Calculated properties

[GGA-PBE] SrAgP (P63/mmc): D_calc = 5.29 g/cm³, energy above the lowest-energy combination of other phases = -63 meV per atom, cohesive energy (E_coh) = 3.32 eV/atom
[GGA-PBE] rhombohedral MgO6Ti2V (R3, #146): magnetic moment per atom = 0.0 Bohr magnetons per atom
[r²SCAN] AcCuGe (P63/mmc): magnetic moment per atom = 0.0 Bohr magnetons per atom
[r2SCAN+rVV10] monoclinic Br4CuRb (P2_1/c, #14): D_calc = 4.19 g/cm³, energy above the lowest-energy combination of other phases = 52 meV per atom, cohesive energy (E_coh) = 2.67 eV/atom
[r²SCAN] trigonal H2KPd2 (P-3m1, #164): magnetic moment per atom = 0.0 Bohr magnetons per atom
[HSE] tetragonal Pd2ScSn2V (I-42d, #122): calculated smallest direct gap = 0.89 eV
[r²SCAN] Zn2GeS4 (I-42m): magnetic moment per atom = 0.0 Bohr magnetons per atom
[r²SCAN] triclinic Cu2K8Mo3O16 (P1, #1): V/N = 19 Å^3/atom
[GGA-PBE] BaLaON (P21/c): D_calc = 5.45 g/cm³, energy above the lowest-energy combination of other phases = 43 meV per atom, cohesive energy (E_coh) = 5.49 eV/atom
[r²SCAN] defect chalcopyrite cadmium aluminum sulfide: D_calc = 3.07 g/cm³, energy above the lowest-energy combination of other phases = -41 meV per atom [experimental value: density = 3.06 g/cm³ (thiogallate)]
[GGA-PBE] trigonal CaGaHSn (P3m1, #156): D_calc = 4.60 g/cm³, energy above the lowest-energy combination of other phases = 49 meV per atom, cohesive energy (E_coh) = 2.87 eV/atom
[r2SCAN, under hydrostatic pressure] tetragonal BCa3N3 (P4/mmm, #123): bulk modulus under hydrostatic pressure = 88 GPa
[GGA-PBE] CsLuCdTe3 (Cmcm): V/N = 38 Å^3/atom [experimental value: volume = 36.40 Å³/atom (293 K, diffraction)]
[r2SCAN+U] LiFeO2 (Fd-3m): exchange splitting of the conduction band minimum = 3.77 eV
[r2SCAN+U] GdFe3(BO3)4 (R32): highest magnetic moment on any atom = 6.88 μ_B, saturation magnetisation μ_0M_s = 0.00 T, energy by which FM order is favored over the best competing order = -15 meV per magnetic atom
[r2SCAN+rVV10] Cs3(OH)3·2H2O (Imm2): magnetic moment per atom = 0.0 Bohr magnetons per atom
[r2SCAN+rVV10] monoclinic F10FrSb3 (C2/m, #12): V/N = 19 Å^3/atom
[r²SCAN] Lu2HfO4S (Amm2): magnetic moment per atom = 0.0 Bohr magnetons per atom
[r²SCAN] RbIn2SbO6 (R-3): shear modulus = 27 GPa, modulus of elasticity = 69 GPa
[a learned potential, which relaxed it where DFT didn't] La2H3S (P-3m1): equilibrium volume predicted by a machine-learned interatomic potential = 15.34 Å^3/atom, formation energy of the structure optimised solely with a machine-learnt potential = -1.217 eV/atom, energy above the convex hull after relaxation with a machine-learned potential alone = 51 meV per atom
[HSE] cubic CuF6K2Li (Fm-3m, #225): calculated smallest direct gap = 4.03 eV
[r2SCAN+rVV10] orthorhombic BaFeO5Sr3 (Pmmm, #47): ΔE_f = -2.7 eV/atom
[r²SCAN] rhombohedral NbB2 (niobium diboride) (R-3m, #166): magnetic moment per atom = 0.0 Bohr magnetons per atom
[r2SCAN+U] rhombohedral Cs2Mn2O9V2 (R-3m, #166): magnetic moment per atom = 0.0 Bohr magnetons per atom